Calculated properties

InSbSeTe2, freestanding sheet
functional: HSE06
remark: doubtful
CBM depth below vacuum: 4.78 eV

monoclinic ordered Cd0.25Zn0.75O (#6)
functional: HSE06@PBE
theoretical E_gap: 1.93 eV
observed: Cd0.25Zn0.75O (alloy, P63mc): band gap 2.46 eV (film, near-band-edge luminescence)

monoclinic yttrium gallium aluminum nitride (YGaAlN3) (#8)
functional: optB88-vdW
theoretical E_gap: 1.86 eV

Co2PBr (P-6m2), (11-20) surface, 6.5 Å film
functional: PBE
surface energy: 0.53 J m⁻²

triclinic ScGaGeSiO7 (#1), boron-on-germanium substitution (B_{Ge}), site fraction 1/4
functional: r2SCAN
net magnetic moment of the simulation cell (spin only): 1 Bohr magnetons
largest atomic spin magnetic moment: 0.457 Bohr magnetons

cubic calcium rhodium oxide (CaRh2O4) (#227)
functional: PBE
Voigt–Reuss–Hill shear modulus: 32.13 GPa
Young's modulus (Voigt–Reuss–Hill average): 90.27 GPa
second-order elastic constant C11: 174.4 GPa
second-order elastic constant C12: 149.6 GPa
second-order elastic constant C44: 59.49 GPa
frequency of the highest optical mode at Γ in the computed cell: 592.5 cm⁻¹

CuAl2-type iron distannide(101) surface, slab thickness = 8.1 Å
functional: LDA
remark: not the ground state
magnetization M: 0.56 μB/atom

monoclinic AlInGaSe2S (#8)
functional: PET-OMat-S+D3(BJ) (machine-learned potential)
cell volume per atom: 25.0 Å³/atom

monoclinic ordered Ge0.5Si0.5O2(010) surface (#14), slab thickness = 4.3 Å
functional: HSE06@PBE
IP: 10.04 eV

SnSi3 (Cmcm)
functional: PBE
cell volume per atom: 23.8 Å³/atom

monoclinic yttrium scandium indium nitride (YScIn2N4) (#12)
functional: PBE
remark: without LO-TO splitting
highest Γ-point phonon frequency: 560 cm⁻¹

rhombohedral BaYbPBr(11-20) surface (#160), slab thickness = 8.9 Å
functional: SevenNet-l3i5+D3(BJ) (machine-learned potential)
surface energy: 0.74 J m⁻²

tetragonal CoCuAl2 intermetallic (#123)
functional: vdW-DF-cx
remark: doubtful: it includes the strain energy of another functional's geometry
enthalpy of formation: -0.42 eV per atom

baddeleyite-type TaNO(001) surface, slab thickness = 7.7 Å
functional: HSE06@PBE
IP: 7.57 eV

Sr8Pt3Au5As8 (Amm2)
functional: PBE
density: 7.933 g/cm³
mean distance to the closest neighbouring atom: 2.795 Å
a-axis lattice constant: 8.870 Å
b-axis lattice constant: 8.819 Å
cell parameter along the c axis: 15.36 Å
mean bond length at the Pt site for 3-fold coordination: 2.497 Å

cubic sodium palladium oxide (NaPd3O4) (#223), neutral palladium on the sodium site (Pd_{Na}), supercell size: 32 atoms
functional: r2SCAN
average outward breathing displacement of the defect's nearest neighbours: -0.090 Å
largest displacement of a host atom: 0.090 Å

rhombohedral aluminum zirconium carbide (Al4Zr2C5) (#166), neutral vacant zirconium site (Va_{Zr}), supercell size: 33 atoms
functional: BLYP
DOS within ~0.4 eV of EF: 0.353 states/eV per atom

monoclinic Ta2WMo2 intermetallic (#12), (100) slab, slab thickness = 19.6 Å
functional: PBEsol
DOS within ~0.2 eV of EF: 0.657 states/eV per atom

L11 PtPd(11-20) surface, slab thickness = 8.4 Å
functional: r2SCAN
workfunction: 5.08 eV

WS2 (P63/mmc), sheet, 2 layers
functional: PET-OMAD-S+D3(BJ) (machine-learned potential)
cleaving energy: 0.95 J m⁻²

triclinic ordered Ge0.5Sn0.25Si0.25O2 (#1)
functional: PBEsol
remark: doubtful: the cell and its end members may not have kept one structure
ΔE_mix vs. C2 GeSiO4 and C2 GeSnO4: -0.221 meV atom⁻¹

rhombohedral Bi (R-3m)
functional: PBE
cell volume per atom: 36.7 Å³/atom
observed: volume 35.38 Å³/atom (diffraction)

ordered SnS0.5Se0.5, freestanding sheet
functional: HSE06
remark: doubtful: the k-points may have missed a band edge, or a crossing of bands
CBM depth below vacuum: 3.02 eV

orthorhombic ordered Ga0.5Al0.5Sb(010) surface (#26), slab thickness = 22.5 Å
functional: HSE06@PBE
theoretical E_gap: 1.09 eV

tetragonal HfWFe2 intermetallic (#123), (110) slab, slab thickness = 6.4 Å
functional: MACE-MPA-0 (machine-learned potential)
surface energy: 2.22 J m⁻²

orthorhombic niobium diboride (NbB2) (#65)
functional: RPBE
DOS within ~0.4 eV of EF: 0.347 states/eV per atom

rhombohedral ordered AlAs0.5Sb0.5(11-20) surface (#160), slab thickness = 8.5 Å
functional: PET-OMat-S (machine-learned potential)
surface energy: 0.55 J m⁻²

trigonal HfZr2CN2 (#156), vanadium-on-hafnium substitution, site fraction 1/4
functional: PBE
a-axis lattice constant: 3.248 Å
cell parameter along the c axis: 7.944 Å
average bond length at the dopant site (6 nearest neighbors): 2.266 Å
per-atom volume change ΔV/V0: -1.694 %

Cs2SnCl6 (Fm-3m), (111) surface, 5.8 Å film
functional: HSEsol
theoretical E_gap: 4.29 eV
observed: bulk Cs2SnCl6 (vacancy-ordered double perovskite, Fm-3m): band gap 3.9 eV

hexagonal strontium titanate (SrTiO3) (#194), neutral vacant titanium site (Va_{Ti}) (site 1 of 2), supercell size: 30 atoms
functional: HSE06
theoretical largest energy gap near the Fermi level: 3.041 eV
theoretical HOMO-LUMO gap: 0.000 eV
largest atomic spin magnetic moment: 0.487 Bohr magnetons
observed: undoped SrTiO3 (perovskite): band gap 3.2 eV (indirect, approximate)

WCu (Cmme), (010) surface, 8.2 Å film
functional: LDA
mean distance to the closest neighbouring atom: 2.511 Å
slab thickness d between the centres of the outermost atoms: 6.248 Å
shortest interatomic distance d_min: 2.431 Å

rhombohedral ordered Mg0.5Zn0.5SiO3 (#146), gallium-on-silicon substitution (Ga_{Si}) (site 2 of 2), x_Ga = 25%
functional: PW91
net magnetic moment of the simulation cell (spin only): 1 Bohr magnetons
largest atomic spin magnetic moment: 0.091 Bohr magnetons